When NaCl (Fm-3m) is measured, the optical gap is 7.9 eV (lowest absorption peak). With DD-RSH-CAM, we obtain for B1 NaCl a calculated band-gap energy of 9.0 eV.
When BaAg2SnS4 (orthorhombic, I222) is measured, the density is 5.003 g/cm³ (single crystal, X-ray density). Calculations on BaAg2SnS4 (I-42m) with HSE06 yield a calculated Eg^dir of 2.37 eV and a crystal density of 4.91 g/cm^3.
With r²SCAN, we obtain for HfTa2W2C5 (P63/mmc) a cell volume per atom of 11 A^3/atom.
Calculations on NaCrBr3 (C2/c) with r2SCAN+rVV10 yield an E_f of -1.3 eV/atom.
Calculations on Cs5AuSn4 (R-3) (NM calculation) with r²SCAN yield an E_f of -0.3 eV/atom.
Calculations on Lu2In2Hf3O12 (P-1) with r²SCAN yield a K0 of 178 GPa.
Calculations on RbCo2GeO6 (P312) with r2SCAN+rVV10 yield a G of 38 GPa and a Young's modulus of 99 GPa.
Calculations on Ge2As2Te5 (P-3m1) with r2SCAN+rVV10 yield a cell volume per atom of 28 A^3/atom.
Calculations on RbSrCl3 (Cmcm) with G0W0 with spin-orbit coupling yield a calculated band-gap energy of 8.5 eV.
Calculations on AgCd2AlTe4 (I-42m) with HSE06 yield an E_f of -0.5 eV/atom.
With HSE06, we obtain for Hf3Ta2O11 (P21/c) an E_f of -3.3 eV/atom.
Calculations on CsRbCuP (Amm2) with PBE yield a cell volume per atom of 32 A^3/atom.
Calculations on ZnAuGaO3 (R3m) with r²SCAN yield a crystal density of 8.77 g/cm^3 and an atomization energy per atom of 4.12 eV/atom.
Calculations on Tb2PdAl3 (R-3m) with PBE yield a crystal density of 7.05 g/cm^3 and a N(EF) of 0.57 per eV per atom.
Calculations on YPtIn4 (Cmcm) with the RPA on formation and cohesion (on PBEsol's orbitals) (remark: from fcc In) yield a RPA energy of formation ΔEf of -0.55 eV/atom.
With r²SCAN, we obtain for KNaHgTe2 (P2/m) an E_f of -0.8 eV/atom.
Calculations on Na4HgAs2 (R-3m) with G0W0 from r2SCAN yield a calculated Eg,dir − Eg (G0W0, no excitonic effects) of 0.19 eV.
With HSE06, we obtain for CsBiW2O8 (P-3) a calculated Eg^dir of 5.26 eV.
Calculations on Pb(BF4)(PF6) (P1) with HSE06 yield a calculated Eg^dir of 8.06 eV.
Calculations on K2MoF6 (C2/m) with r2SCAN+U yield a cell volume per atom of 19 A^3/atom.
Calculations on Cu6NiS7 (P3m1) with r²SCAN yield a crystal density of 4.68 g/cm^3, an energy above the lowest-energy combination of other phases of 23 meV atom⁻¹ and an atomization energy per atom of 3.78 eV/atom.
With HSE06, we obtain for YbBrCl (Pnma) a calculated band-gap energy of 3.3 eV.
With PBE, we obtain for CaLaB8 (Cmmm) a net magnetization of 0.0 Bohr magnetons per atom.
With PBE+D3, we obtain for NH4HPI3 (P-1) a cell volume per atom of 20 A^3/atom.
With HSEsol, we obtain for CaCu2S2 (P-3m1) a net magnetization of 0.0 Bohr magnetons per atom.
With PBE, we obtain for SrCdSiS4 (Ama2) a cell volume per atom of 25 A^3/atom.
Calculations on Co8H (P-3m1) with r²SCAN yield a net magnetization of 1.5 Bohr magnetons per atom.
With r²SCAN, we obtain for LiBF4 (Cc) a G of 2.9 GPa and a Young's modulus of 7 GPa.
With r²SCAN, we obtain for Cu2BeO3 (I-4m2) a crystal density of 5.43 g/cm^3 and an energy above the lowest-energy combination of other phases of 29 meV atom⁻¹.
Calculations on quadruple perovskite YMn3Al4O12 with r2SCAN+U yield a G of 149 GPa and a Young's modulus of 368 GPa.
Calculations on KMn2P2 (P-3m1) with r²SCAN yield a crystal density of 3.23 g/cm^3, an energy above the lowest-energy combination of other phases of 60 meV atom⁻¹, an atomization energy per atom of 3.43 eV/atom and a N(EF) of 0.27 per eV per atom.
With r²SCAN, we obtain for CsPdF6 (R-3) a crystal density of 4.32 g/cm^3, an energy above the lowest-energy combination of other phases of -18 meV atom⁻¹, an atomization energy per atom of 3.06 eV/atom and a N(EF) of 0.77 per eV per atom.